Calculated properties

BLYP predicts that ZrTeSe in No. 1 (P1 site ordering, fraction of unlike pairs = 67%) (remark: doubtful: it includes the strain energy of another functional's geometry) has an E<sub>f</sub> of -0.86 eV/atom.

LDA predicts that NiTiSb2O8 in Cmmm has a theoretical VBM–CBM gap of 0.28 eV.

PET-MAD-S 1.6 (machine-learned potential) gives Pd12Sn3Sb in Fmm2 (remark: without LO-TO splitting) a maximum zone-center phonon frequency (no LO-TO splitting) of 195 cm-1.

r²SCAN gives CsRb3Cu2Sn2 in Pm a mean atomic volume of 39.7 Å³ per atom.

N12 gives Hf<sub>2</sub>Ti<sub>2</sub>BiSb in No. 107 a mean atomic volume of 20.0 Å³ per atom.

r²SCAN predicts that Fe<sub>5</sub>GaIn<sub>2</sub> in No. 123 has a lattice parameter along the a axis of 6.390 angstrom, a lattice constant c of 5.687 angstrom, a mass density of 8.276 g/cc, a ⟨d<sub>NN</sub>⟩ of 2.616 angstrom, a shortest Fe–neighbor distance in the first coordination shell of 2.560 angstrom and a maximum distance from Fe to its first-shell neighbors of 3.195 angstrom.

r²SCAN predicts that Ni<sub>3</sub>Ag<sub>3</sub>Ga<sub>2</sub> in No. 47 has a theoretical VBM–CBM gap of 0.00 eV.

r²SCAN gives SrCd2N2 in P-3m1 a mass density of 6.786 g/cc, a ⟨d<sub>NN</sub>⟩ of 2.405 angstrom, a lattice parameter along the a axis of 3.807 angstrom, a lattice constant c of 6.639 angstrom and a mean bond length between the Cd site and its 4 nearest neighbours of 2.403 angstrom.

LDA predicts that SrPdAs in No. 187 has a mean atomic volume of 22.3 Å³ per atom.

SOGGA gives Ni<sub>3</sub>AuC in No. 221 a minimum optical phonon frequency ω<sub>min</sub> at the Γ point (imaginary modes negative) of 87.14 cm-1.

SevenNet-0 (machine-learned potential) gives La4Ni6Rh2SiGe7 in I-42m a mean atomic volume of 17.6 Å³ per atom.

GGA-PBEsol gives In<sub>2</sub>VF<sub>6</sub> in No. 12 (ISPIN = 1) an energy difference E − E<sub>FM</sub> (reference initialized as FM) of 292.4 meV per V atom.

In the lab, VN (Fm-3m) shows a volume of 8.82 Å³/atom (293 K, diffraction). GFN1-xTB (tight binding) gives delta-VN a mean atomic volume of 8.3 Å³ per atom.

rSCAN predicts that InAl<sub>3</sub>P<sub>3</sub>Sb in No. 25 (-1% axial strain in the [001] direction) has a mean atomic volume of 23.6 Å³ per atom.

TM gives Pd<sub>5</sub>PbP in No. 123 (remark: doubtful: it includes the strain energy of another functional's geometry) an E<sub>f</sub> of -0.43 eV/atom.

PET-OMat-S (machine-learned potential) gives NbMo<sub>4</sub>Co in No. 216 (remark: not the ground state) a Hill-averaged shear modulus G<sub>H</sub> of 41.93 GPa, a modulus of elasticity (Hill average) of 117.0 GPa, a single-crystal elastic constant C11 of 222.6 GPa, a single-crystal elastic constant C12 of 167.7 GPa, a single-crystal elastic constant C44 of 55.70 GPa and a Poisson's ratio (Voigt–Reuss–Hill average) of 0.395.

LDA gives In<sub>3</sub>GaP<sub>2</sub>Bi<sub>2</sub> in No. 38 (keeping the In<sub>3</sub>GaP<sub>2</sub>Sb<sub>2</sub> lattice) a density of states N(E) averaged over approximately E<sub>F</sub> ± 0.2 eV of 0.070 states/eV per atom.

BLYP gives Nb<sub>2</sub>TaMo in No. 225 a density of states N(E) averaged over approximately E<sub>F</sub> ± 0.2 eV of 1.184 states/eV per atom and an average Fermi velocity of 5.509 10⁵ m/s.

HSE predicts that Sr<sub>2</sub>Sn<sub>3</sub>O<sub>8</sub> in No. 12 has an E<sub>f</sub> of -2.19 eV/atom.

LDA gives MnGaAl<sub>2</sub> in No. 139 a minimum optical phonon frequency ω<sub>min</sub> at the Γ point (imaginary modes negative) of 179.2 cm-1.

MACE-MPA-0 (machine-learned potential) predicts that MgLa<sub>2</sub>CoC in No. 123 has a bulk modulus B of 67 GPa.

SevenNet-0 (machine-learned potential) predicts that Fe5B2 in Cmmm (remark: without LO-TO splitting) has a maximum zone-center phonon frequency (no LO-TO splitting) of 675 cm-1.

PET-MAD-S 1.6 (machine-learned potential) predicts that Ga2Al2N3P in R3m (-0.5% biaxial strain in the (0001) plane) has a mean atomic volume of 12.6 Å³ per atom.

LDA gives MgIn<sub>2</sub>Se<sub>2</sub>S<sub>2</sub> in No. 5 a theoretical VBM–CBM gap of 1.19 eV.